DFT results

CaSb2F12 (C2) by SevenNet-l3i5+D3(BJ) (machine-learned potential) => V/N 15.1 Å^3/atom
Th2S3-type Ti2O3, hafnium on the titanium site (site 2 of 2), Hf doping level: 6.25% by evGW0@r²SCAN (remark: doubtful) => calculated largest spacing between adjacent energy levels near the Fermi level 0.687 eV, calculated occupied-unoccupied gap 0.687 eV; vs expt.: undoped Ti2O3 (α, R-3c): band gap 0.1 eV (approximate value)
Cu2AsO4 (I41/amd), phosphorus on the arsenic site, on 1 of 4 sublattice sites by GGA-PBEsol => substitution energy E_sub -3.44 eV
Ta2VRh3Ni6 (C2/m) by r²SCAN => bulk elastic modulus 249 GPa
CaCuO2 (Cmmm) by r²SCAN => bulk elastic modulus 137 GPa; vs expt.: CaCuO2 (P4/mmm): bulk modulus 96 GPa
WMoSSe3 (P21/m), nanosheet, 2L by HSE => conduction band minimum below the vacuum level 3.55 eV
24R-SiC (R3m), rhenium on the silicon site (site 6 of 8), Re doping level: 4.17% by AM05 (remark: doubtful) => total spin moment m_s of the cell 1.001 μ_B
Zr4Co7Ge6 (Im-3m), neutral missing cobalt atom (6-fold site), calculated in a cell of 34 atoms by DFT-LDA => electronic density of states near the Fermi level (within about 0.4 eV) 0.554 states/eV per atom
(11-20) VNiGa surface (P63/mmc), 8.2-Å-thick slab by HSE03 => calculated E_g 0.00 eV
SrBeSbH (P3m1), arsenic on the antimony site, on 1 of 9 sublattice sites by r²SCAN => calculated largest spacing between adjacent energy levels near the Fermi level 1.763 eV, calculated occupied-unoccupied gap 1.763 eV
Ti8AlS9 (R3m), close dopant pair by GFN1-xTB (tight binding) => electronic density of states near the Fermi level (within about 0.4 eV) 2.402 states/eV per atom
MgAg4Al2 (R-3m) by HSE => electronic density of states near the Fermi level (within about 0.2 eV) 0.231 states/eV per atom
ordered WS0.25Te1.75 (Pm), neutral missing tungsten atom (site 3 of 4), calculated in a cell of 24 atoms by r²SCAN0 (remark: doubtful) => calculated largest spacing between adjacent energy levels near the Fermi level 1.001 eV, calculated occupied-unoccupied gap 1.001 eV
Y2C3N6 (C2/m), silver on the yttrium site, on 1 of 6 sublattice sites by GGA-PBEsol => substitution energy E_sub 9.14 eV
(11-20) HfPo surface (P63/mmc), 5.6-Å-thick slab by HSE => calculated E_g 0.00 eV
Mg2Au3Ag3Hg (Cm) by GGA-PBEsol => calculated E_g 0.00 eV
SrBaCaNSb (Pmmm) by PET-OMat-S (machine-learned potential) => Hill-averaged shear modulus G_H 35.00 GPa, E_Hill 83.25 GPa, energy of mixing ΔE_mix (reference states: SrCa2NSb and SrBa2NSb, both in space group P4/mmm) 35.48 meV atom⁻¹, Poisson's ratio ν_H in the Hill approximation 0.189, polycrystalline longitudinal sound velocity 4.455 km s⁻¹, isotropic aggregate V_S 2.758 km s⁻¹
Sc2NbZn (P4/mmm), (110) surface, 4.3 Å film by GGA-PBEsol => work function Φ 3.64 eV
Zr4InC2Se (P-6m2), neutral missing indium atom, calculated in a cell of 32 atoms by r²SCAN => mean radial displacement of the defect's first coordination shell (positive outward) 0.004 Å, maximum host-atom displacement 0.027 Å
Ga3PAs2 (P3m1), neutral missing arsenic atom (site 1 of 4), 36-atom supercell, elemental reference states by GGA-PBEsol (remark: doubtful) => formation enthalpy 3.08 eV
Mo3Ir (Pm-3n), hafnium on the iridium site, on 1 of 8 sublattice sites by GGA-PBEsol => electronic density of states near the Fermi level (within about 0.4 eV) 1.004 states/eV per atom
Ba2P7Br (P21/m) by PBEsol+D3(BJ) => calculated largest spacing between adjacent energy levels near the Fermi level 1.581 eV, calculated occupied-unoccupied gap 1.581 eV
brucite-type H2CoO2, nanosheet, 2L by r²SCAN+rVV10 => work function Φ 1.84 eV
Rb2CaZn2SeS3 (Cm) by HSE => Debye temperature from elastic wave velocities 243.0 K